Simulation summary

According to r2SCAN+rVV10, RbBaTaS4 [No. 62] (remark: has imaginary modes; without LO-TO splitting) has a maximum zone-center phonon frequency (no LO-TO splitting) of 474 cm^-1.
According to r2SCAN+U, Fe2GeO4 [No. 88] (remark: without LO-TO splitting) has a maximum zone-center phonon frequency (no LO-TO splitting) of 739 cm^-1. As measured, Fe2GeO4 (Fd-3m) has a highest zone-centre phonon of 756 cm⁻¹ (Raman).